Computed values

* Ti2FeS4 in C2/m, (001) facet, t_film = 5.0 Å: LDA (remark: doubtful) WF 5.32 eV
* B19 IrW, (100) facet, t_film = 11.1 Å: r²SCAN WF 5.08 eV
* ordered WGe0.5Si1.5 in Amm2, (010) facet, t_film = 4.6 Å: PBEsol WF 4.67 eV
* Ga2PbGeTe2 in C2/m, 2D sheet, 2 monolayers: rev-vdW-DF2 WF 4.63 eV
* ordered Ta2Se0.5S0.5, 2D sheet: PW91 (remark: doubtful) WF 3.72 eV
* VTiSi4 in F222, (110) facet, t_film = 6.1 Å: PBE WF 4.19 eV
* WTe2, Br-for-Te substitution (site 1 of 2) in a sheet, 12.5% Br-doped: PBEsol (remark: doubtful) WF 4.49 eV
* Ni2TlS2 in I4/mmm, (100) surface, 3.7 Å film: r²SCAN WF 4.71 eV
* L12 ZrIr3 in Pm-3m, (111) surface, 9.2 Å film: PBE WF 4.73 eV
* Ir3Hf, (111)-oriented film, roughly 9 Å in thickness, outermost Hf sites occupied by V: revPBE WF 4.58 eV
* 1T-TiTe2 in P-3m1, 2D sheet, 5 monolayers: optB86b-vdW WF 5.06 eV [measured: TiTe2 (1T-CdI2 type, P-3m1): work function 5.5 eV ((001) face, very-low-energy electron diffraction)]
* Cu2Sb-type AlMnGe in P4/nmm, (001) facet, t_film = 5.8 Å: PBEsol WF 4.68 eV
* PtZrSi in Pnma, (001) facet, t_film = 11.4 Å: PW91 WF 3.56 eV
* NbN in I4_1md, (110) facet, t_film = 4.1 Å: HSE06 (remark: doubtful) WF 2.64 eV [measured: NbN (phase not stated): work function 3.92 eV]
* Ti3Al in P63/mmc, (0001) surface, 9.2 Å film: LDA WF 4.46 eV
* Ga2Zr in Cmmm, (010) facet, t_film = 13.0 Å: PBE WF 3.86 eV
* alpha-Ta2C, (10-10) facet, t_film = 13.4 Å: PBE WF 3.66 eV
* WTaSe4 in Cm, 2D sheet, 1 ML: PBEsol WF 5.31 eV
* NiPtGeSi in Pmc2_1, (010) facet, t_film = 5.9 Å: PBE WF 4.68 eV
* FeB-type LaSi, (010) facet, t_film = 7.9 Å: PBEsol WF 2.95 eV
* GaNi2As in Pmn2_1, (100) facet, t_film = 5.1 Å: PBEsol WF 4.77 eV
* CuCo2 in I4/mmm, (100) facet, t_film = 6.4 Å: PBE WF 4.38 eV
* MoTiN in I4_1md, (110) facet, t_film = 7.4 Å: PBE WF 3.03 eV
* L10 FeNi in P4/mmm, (110) facet, t_film = 5.2 Å: PBEsol WF 4.76 eV